Simulation summary

Crystal, Space group, Method, Remark, Result, measured
KTaSiO5, "C2/c, No. 15", DFT-HSE06, -, computed E_g (direct) 5.18 eV; computed electronic band gap E_g with SOC included 5.07 eV; computed minimum vertical band gap in the presence of SOC 5.13 eV, -
RbPHSe3, "C2/m, No. 12", r²SCAN+rVV10, -, computed E_g (direct) 1.41 eV, -
Rb2ZrS3, "Cmcm, No. 63", DFT-HSE06, -, computed E_g (direct) 2.62 eV; computed electronic band gap E_g with SOC included 2.62 eV, -
C15H9N3O2, "P-1, No. 2", DFT-HSE06, -, computed E_g (direct) 3.38 eV; computed electronic band gap E_g with SOC included 3.33 eV, -
Rb2NdTbS4, P2/m, DFT-HSE06, 4f levels left out, computed E_g (direct) 3.12 eV, -
Bi3O2(AsO4)2, P-1, DFT-HSE06, -, computed E_g (direct) 1.00 eV; computed electronic band gap E_g with SOC included 0.96 eV, -
ordered Rb0.5K0.5Te, "P-62m, No. 189", r²SCAN+rVV10, -, computed E_g (direct) 1.18 eV; computed electronic band gap E_g with SOC included 0.44 eV, -
Lu2Mo3O12, Pbcn, DFT-HSE06, -, computed E_g (direct) 5.55 eV; computed electronic band gap E_g with SOC included 5.32 eV, -
Ba3Te2S, P-3m1, DFT-HSE06, -, computed E_g (direct) 2.67 eV; computed electronic band gap E_g with SOC included 2.03 eV; computed minimum vertical band gap in the presence of SOC 2.48 eV, -
K2CaMgH6, Fm-3m, DFT-HSE06, -, computed E_g (direct) 4.40 eV; computed electronic band gap E_g with SOC included 4.36 eV, -
AgBiSe2 (silver bismuth selenide), "Fdd2, No. 43", r²SCAN+rVV10, -, computed E_g (direct) 0.59 eV; computed electronic band gap E_g with SOC included 0.00 eV, AgBiSe2 (P-3m1): band gap 0.6 eV (at an unstated temperature)
Na6CaBr8, "Fm-3m, No. 225", DFT-HSE06, -, computed E_g (direct) 5.62 eV; computed electronic band gap E_g with SOC included 5.44 eV; computed minimum vertical band gap in the presence of SOC 5.44 eV, -